DFT results

- AuPSeS in P1: rVV10 cell volume per atom 23.7 A^3/atom
- Nb3Si5As in C2: DFT (LDA) cell volume per atom 14.5 A^3/atom
- HfZrPd2 in Pmmm: DFT-PBEsol cell volume per atom 17.9 A^3/atom
- BaIr2Co in R3m: DFT-HSE06 cell volume per atom 22.9 A^3/atom
- V3Te4 in P63/m: DFT-PBEsol cell volume per atom 22.3 A^3/atom; vs experiment: V3Te4 (C2/m): volume = 22.29 Å³/atom (diffraction)
- Cu2ZnCdV2O8 in C2/m: DFT-PBEsol cell volume per atom 11.5 A^3/atom
- Nb5VMo2 in C2, -3% uniaxial strain along [100]: DFT-PBEsol cell volume per atom 16.3 A^3/atom
- BaPt2Zn2 in I4/mmm: HSE12 cell volume per atom 21.2 A^3/atom
- Pd2AgZn in Fm-3m, under 4 GPa: DFT-HSE06 cell volume per atom 14.8 A^3/atom
- ZrCo3B in Pm-3m: DFT-PBEsol cell volume per atom 11.2 A^3/atom
- Na2Zn2GeSn in P-6m2: DFT-r2SCAN cell volume per atom 21.3 A^3/atom
- orthorhombic InS: DFT-r2SCAN (remark: doubtful: it relaxed to a cell whose proportions differ from the given one's by over 8%) cell volume per atom 24.8 A^3/atom; vs experiment: volume = 23.29 Å³/atom (diffraction)
- NaIn2BiI6 in R3: PET-MAD-S 1.6 (machine-learned potential) cell volume per atom 43.5 A^3/atom
- Hf2RuPd in Fm-3m: r2SCAN+SOC cell volume per atom 17.4 A^3/atom
- WMoSi2 in P21/m: DFT-PBEsol cell volume per atom 13.9 A^3/atom
- In4AlAs5 in I-4: DFT-HSE06 cell volume per atom 27.2 A^3/atom